Computed values

crystal  space group  case  theory  remark  result  lab value
tetragonal AgNi2Fe  #123  -  GGA-PBEsol  without LO-TO splitting  ω_max(Γ) 284 cm^-1  -
W4Ge3Si5  Cm  +3.6% biaxial strain in the (010) plane  LDA  -  density of states within about 0.4 eV of the Fermi energy 0.229 states/eV per atom  -
tetragonal Ru3V2Y  #123  at 6 gigapascals  GGA-PBEsol  -  cell volume per atom 15 Å3/atom  -
monoclinic SnGe6S2Se5  #12  -  GGA-PBEsol  -  density of states within about 0.4 eV of the Fermi energy 0.069 states/eV per atom  -
monoclinic Al2Cu6CoRh3  #8  -  r²SCAN  -  cell volume per atom 12 Å3/atom  -
rhombohedral Ag3Rb2CsAs2  #166  (0001) biaxial strain, ε = -3%  GGA-PBEsol  -  orientationally averaged effective hole mass (harmonic average) 0.409 m₀; elastic strain energy 7.345 meV atom⁻¹; direction-averaged in-plane stress σip (positive for tension) -1.356 GPa  -
Li2MgNi3H9  P-3m1  +3% biaxial strain in the (0001) plane  PBEsol+DMFT  -  theoretical electronic band gap 0.0 eV  -
orthorhombic Zn2Mg3S2Te3  #44  -  GGA-PBEsol  -  theoretical electronic band gap 1.4 eV  -
Ga3Al5P7As  R3m  -1.5% biaxial strain in the (0001) plane  GGA-PBEsol  -  me* 0.34 m₀  -
orthorhombic SnNbO4  #65  -  LAK  -  density of states within about 0.2 eV of the Fermi energy 0.225 states/eV per atom  -
triclinic C3H7PO2  #2  at 3 gigapascals  AK13  -  orientationally averaged effective hole mass (harmonic average) 3.180 m₀  -
hexagonal Pb6Se5S  #189  -  MACE-MPA-0 (machine-learned potential)  -  heat of formation -0.5 eV atom⁻¹  -
trigonal ReMoTiS6  #156  in the unit cell of TiMoReSe6  LDA  doubtful  magnetic moment per atom 0.0 Bohr magnetons per atom  -
orthorhombic CdZn4Sc6Si  #65  -  PET-MAD-S 1.6 (machine-learned potential)  -  heat of formation -0.5 eV atom⁻¹  -
cubic Zn4P6N12S  #217  -4.5% uniaxial strain parallel to [111]  PET-OMAD-S+D3(BJ) (machine-learned potential)  -  cell volume per atom 11 Å3/atom  -
hexagonal RhAuO2  #194  -  HSE06  -  theoretical electronic band gap 1.7 eV  -
tetragonal AlZnZr2  #123  -  SevenNet-l3i5 (machine-learned potential)  doubtful: it relaxed to a cell whose proportions differ from the given one's by over 8%  cell volume per atom 19 Å3/atom  -
Y2Ni4AlSi3  P-4m2  -  BEEF-vdW  -  cell volume per atom 15 Å3/atom  -
C4H8N2OS  P21/c  at 4 GPa  r2SCAN+D3(BJ)  -  cell volume per atom 8 Å3/atom  C4H8N2OS (P21/c) at ambient pressure: volume = 10.29 Å³/atom (298 K, diffraction)
monoclinic Pt2Ge2TeSe  #4  -  HSE12  -  theoretical electronic band gap 0.7 eV  -
hexagonal HgRbNO3Cl2  #194  in the unit cell of CsHgNO3Cl2  GGA-PBEsol  -  theoretical smallest direct gap 2.829 eV  -
orthorhombic Pd2Sr2SiGe5  #38  -  rMS-RPBEl  -  density of states within about 0.2 eV of the Fermi energy 0.351 states/eV per atom  -
tetragonal Al4NiTiRu2  #99  -  r²SCAN  -  density of states within about 0.2 eV of the Fermi energy 0.552 states/eV per atom  -
monoclinic Ag2ScSbS4  #10  -  GGA-PBEsol  -  Voigt–Reuss–Hill shear modulus 21.32 GPa; Hill-averaged Young's modulus 58.80 GPa; median optical transition energy 2.707 eV; Poisson's ratio from the Hill-averaged bulk and shear moduli 0.379; longitudinal sound speed in the polycrystalline material 4.474 km/s; polycrystalline shear wave velocity 1.976 km/s  -